Ag3SbF12 in P-1 / PBEsol+U / electronic permittivity: 4.13 / ionic permittivity: 2.48 / refractive index: 2.03 / birefringence: 0.527 / reflectance below the gap: 0.116 / electronic polarisability: 29.2 Å³ per formula unit
Mn2(HPO3)F2 in Pnma / HSE06 / electronic permittivity: 2.63 / refractive index: 1.62 / birefringence: 0.039 / reflectance below the gap: 0.056 / electronic polarisability: 9.01 Å³ per formula unit
Ba2NdMoO6 (barium neodymium molybdenum oxide) in P-1 / HSE06 / electronic permittivity: 4.58 / refractive index: 2.14 / birefringence: 0.032 / reflectance below the gap: 0.132 / electronic polarisability: 20.4 Å³ per formula unit
DyVO4 (dysprosium vanadium oxide) in I41/a / r²SCAN / electronic permittivity: 4.64 / ionic permittivity: 10.7 / refractive index: 2.15 / birefringence: 0.098 / reflectance below the gap: 0.134 / electronic polarisability: 9.22 Å³ per formula unit
Sn(SO3)2 in P21/c / r²SCAN / electronic permittivity: 3.05 / ionic permittivity: 4.41 / refractive index: 1.75 / birefringence: 0.116 / reflectance below the gap: 0.074 / electronic polarisability: 12.5 Å³ per formula unit
Cs2AgNbS4 (cesium silver niobium sulfide) in Fddd / r2SCAN and r2SCAN+rVV10 / electronic permittivity: 3.93 / ionic permittivity: 2.48 / refractive index: 1.98 / birefringence: 0.280 / reflectance below the gap: 0.109 / electronic polarisability: 29.9 Å³ per formula unit
Ba2CoB6O12 in R-3 / r2SCAN+U and HSE06 / electronic permittivity: 2.87 / ionic permittivity: 4.45 / refractive index: 1.69 / birefringence: 0.113 / reflectance below the gap: 0.066 / electronic polarisability: 22.1 Å³ per formula unit
Cs2Li3GaO4 in Ibam / r²SCAN / electronic permittivity: 3.22 / ionic permittivity: 8.57 / refractive index: 1.79 / birefringence: 0.032 / reflectance below the gap: 0.081 / electronic polarisability: 15.1 Å³ per formula unit
RbCoF3 (rubidium cobalt fluoride) in Pm-3m / r2SCAN+U and HSE06 / electronic permittivity: 2.37 / ionic permittivity: 3.82 / refractive index: 1.54 / birefringence: 0.000 / reflectance below the gap: 0.045 / electronic polarisability: 5.24 Å³ per formula unit [experiment: electronic permittivity = 2.18 (infrared reflectivity fit), refractive index = 1.511 (at 589 nm)]
Sr2CaTi3O9 in P4/mmm / HSE06 / electronic permittivity: 5.05 / refractive index: 2.25 / birefringence: 0.000 / reflectance below the gap: 0.147 / electronic polarisability: 24.2 Å³ per formula unit
Ba2Zn7F18 (barium zinc fluoride) in P-1 / HSE06 / electronic permittivity: 2.34 / refractive index: 1.53 / birefringence: 0.015 / reflectance below the gap: 0.044 / electronic polarisability: 25.1 Å³ per formula unit
W3Se2S4 in P3m1 / HSE06 / electronic permittivity: 10.2 / refractive index: 3.20 / birefringence: 1.389 / reflectance below the gap: 0.274 / electronic polarisability: 31.6 Å³ per formula unit
K4Na2TeO6 in P21/c / r²SCAN / electronic permittivity: 2.84 / ionic permittivity: 6.39 / refractive index: 1.69 / birefringence: 0.018 / reflectance below the gap: 0.065 / electronic polarisability: 18.1 Å³ per formula unit
SrV(PO4)2 in C2/m / HSE06 / electronic permittivity: 3.29 / refractive index: 1.81 / birefringence: 0.146 / reflectance below the gap: 0.084 / electronic polarisability: 15.7 Å³ per formula unit
K3Nb3O6(BO3)2 in P31m / r²SCAN / electronic permittivity: 4.08 / ionic permittivity: 19.2 / refractive index: 2.02 / birefringence: 0.023 / reflectance below the gap: 0.114 / electronic polarisability: 32.1 Å³ per formula unit
LiNbO2 (lithium niobium oxide) in R3m / HSE06 / electronic permittivity: 8.05 / refractive index: 2.84 / birefringence: 1.322 / reflectance below the gap: 0.229 / electronic polarisability: 6.45 Å³ per formula unit
BiSbTe3 in P2/m / r2SCAN and r2SCAN+rVV10 / electronic permittivity: 29.4 / ionic permittivity: 77.5 / refractive index: 5.42 / birefringence: 1.268 / reflectance below the gap: 0.474 / electronic polarisability: 36.7 Å³ per formula unit
AgNi2F6 in P42/mnm / HSE06 / electronic permittivity: 2.94 / refractive index: 1.71 / birefringence: 0.007 / reflectance below the gap: 0.069 / electronic polarisability: 10.3 Å³ per formula unit
CaGeSiO5 in C2/c / HSE06 / electronic permittivity: 3.16 / refractive index: 1.78 / birefringence: 0.042 / reflectance below the gap: 0.078 / electronic polarisability: 8.65 Å³ per formula unit
CsAsF6 in R-3 / r²SCAN / electronic permittivity: 2.00 / ionic permittivity: 2.53 / refractive index: 1.41 / birefringence: 0.012 / reflectance below the gap: 0.029 / electronic polarisability: 8.10 Å³ per formula unit
β-LiVO(PO4) / HSE06 / electronic permittivity: 3.39 / refractive index: 1.84 / birefringence: 0.160 / reflectance below the gap: 0.088 / electronic polarisability: 8.87 Å³ per formula unit
Ba3SrCo4O12 in Pmm2 / HSE06 / electronic permittivity: 5.18 / refractive index: 2.28 / birefringence: 0.707 / reflectance below the gap: 0.152 / electronic polarisability: 36.0 Å³ per formula unit
jadeite (NaAlSi2O6) in C2/c / HSE06 / electronic permittivity: 2.69 / refractive index: 1.64 / birefringence: 0.016 / reflectance below the gap: 0.059 / electronic polarisability: 8.67 Å³ per formula unit [experiment: refractive index = 1.65 (jadeite, at 589 nm, single mean value for birefringent mineral), size of the birefringence = 0.0135 (jadeite, single crystal, average value for the natural mineral)]
thortveitite-type Ca2As2O7 in C2/m / HSE06 / electronic permittivity: 2.77 / refractive index: 1.67 / birefringence: 0.038 / reflectance below the gap: 0.062 / electronic polarisability: 14.0 Å³ per formula unit